{"compound": "Cs₂SiF₆", "space_group": "Fm3̄m, no. 225", "method": "HSE06", "calculated smallest direct band-gap energy Eg,dir [eV]": 9.56}
{"compound": "CsCrV₂O₇", "space_group": "P2/c, no. 13", "method": "HSE06", "calculated smallest direct band-gap energy Eg,dir [eV]": 3.18, "calculated E_gap with SO coupling [eV]": 3.07}
{"compound": "Bi₄Al₇CrO₁₈", "space_group": "P2, no. 3", "method": "HSE06", "calculated smallest direct band-gap energy Eg,dir [eV]": 3.65}
{"compound": "CeTeO₅", "space_group": "C2/c, no. 15", "method": "HSE06", "calculated smallest direct band-gap energy Eg,dir [eV]": 3.11}
{"compound": "ZrSnSe₄", "space_group": "P2/m, no. 10", "method": "HSEsol", "calculated smallest direct band-gap energy Eg,dir [eV]": 0.92, "calculated E_gap with SO coupling [eV]": 0.00, "volumetric mass density [g/cm³]": 5.57, "E_hull (compound itself excluded from the hull) [meV per atom]": 72}
{"compound": "MgCd₃Te₄", "space_group": "P4̄3m, no. 215", "method": "HSE06", "calculated smallest direct band-gap energy Eg,dir [eV]": 2.00}
{"compound": "AgAlTeSe", "space_group": "Cc, no. 9", "method": "r²SCAN+rVV10", "calculated smallest direct band-gap energy Eg,dir [eV]": 1.67}
{"compound": "Y₃InO₆", "space_group": "R3̄, no. 148", "measured": "Y1.5In0.5O3 (alloy, Ia-3): band gap 4.7 eV (film, UV-vis transmission)", "method": "HSE06", "calculated smallest direct band-gap energy Eg,dir [eV]": 5.42, "calculated E_gap with SO coupling [eV]": 5.24}